Calculated properties

TlMgInCl6 (P312) | HSE | volume: 30.1 Å³/atom
CaPd2SiAs (I4mm) | HSE | volume: 17.9 Å³/atom
NbTa2MoB4 (Amm2) | GGA-PBEsol | volume: 10.9 Å³/atom
TiSi3O8 (Cmmm) | GGA-PBEsol | volume: 8.5 Å³/atom
Ba2ZrTiO6 (Fm-3m), -1.5% uniaxial strain parallel to [111] | r²SCAN | volume: 13.6 Å³/atom
BAl3Sb4 (R3m) | DFT-LDA | volume: 26.0 Å³/atom
Na2ZnSnCl6 (R3) | GGA-PBEsol | volume: 24.5 Å³/atom
Mn2As7P (P1) | r²SCAN | volume: 17.6 Å³/atom
Ta4SnC2As (P-6m2) | SCAN | volume: 14.7 Å³/atom
Cu2Sn (Fm-3m) | r2SCAN-L | volume: 18.3 Å³/atom
cubic antiperovskite Sr3SnO, +1.6% uniaxial strain parallel to [001] | HSE | volume: 27.6 Å³/atom
MgZn3S3Te (P3m1) | DFT-LDA | volume: 21.8 Å³/atom
ScGe2 (Cmcm) | r2SCAN+D3(BJ) | volume: 18.0 Å³/atom
Fe3GaAl2 (P4/mmm), under biaxial strain of -1.2% in the (001) plane | GGA-PBEsol | volume: 11.4 Å³/atom
Ca2Zn5O7 (R3m) | PET-MAD-S 1.6 (machine-learned potential) | volume: 13.3 Å³/atom
FeCo2PdN (P4/mmm) | HSE | volume: 11.5 Å³/atom
Zr2SnPtSe8 (P3m1), under biaxial strain of +2% in the (0001) plane | r2SCAN+D3(BJ) | volume: 25.2 Å³/atom
BaS3 (P-421m), under biaxial strain of +1% in the (001) plane | DFT-LDA | volume: 23.2 Å³/atom; vs expt.: unstrained BaS3 (P21212): volume = 24.16 Å³/atom (diffraction)
CsPbBr3 (I4/mcm) | GGA-PBEsol | volume: 39.2 Å³/atom; vs expt.: CsPbBr3 (Pnma): volume = 39.66 Å³/atom (293 K, diffraction)
NaTlS (P3m1) | GGA-PBEsol | volume: 26.4 Å³/atom
delafossite AgAlO2 (R-3m) | PET-OMat-S+D3(BJ) (machine-learned potential) | volume: 11.1 Å³/atom; vs expt.: AgAlO2 (P63/mmc): volume = 11.09 Å³/atom (diffraction)
MoAgCu2 (Pmm2) | r²SCAN | volume: 14.1 Å³/atom
TaTi2W3 (P4/mmm) | OFR2 | volume: 16.0 Å³/atom
Cs2CaCd2S4 (C2/m), +1.2% uniaxial strain parallel to [100] | r²SCAN | volume: 29.5 Å³/atom
CsRbMg2P2 (P4mm) | GGA-PBEsol | volume: 27.3 Å³/atom
InB4Sb5 (Imm2) | DFT-LDA | volume: 20.0 Å³/atom
NbSiAs (P4/nmm) | r2SCAN+SOC | volume: 16.2 Å³/atom; vs expt.: volume = 16.04 Å³/atom (diffraction)
Pt2AuCu3 (P4/mmm) | DFT-LDA | volume: 13.1 Å³/atom
PbHg3SeTe3 (R3m) | DFT-LDA | volume: 34.6 Å³/atom
SnSe (Fmm2), at 2 GPa | rVV10 | volume: 28.3 Å³/atom; vs expt.: SnSe (Fm-3m) at ambient pressure: volume = 27.27 Å³/atom (diffraction)
Zr3Se2 (I4/mmm) | rVV10 | volume: 22.6 Å³/atom
TiTa2Mo3 (Cmm2) | SevenNet-l3i5 (machine-learned potential) | volume: 16.7 Å³/atom